Within DFT-PBEsol, Au₂TlKI₄ in #23 is found to have a volume of 36.5 Å³ per atom. Mg₂SiGeP₂As₂ in #5 was studied in DFT-PBEsol, where its volume equals 22.6 Å³ per atom. Within HISS, MoAl5 in R32 is found to have a volume of 15.0 Å³ per atom. In the lab, MoAl5 (R-3c) shows a volume of 15.47 Å³/atom (diffraction). Within DFT-PBEsol, CuAg₉ in #83 is found to have a volume of 16.2 Å³ per atom.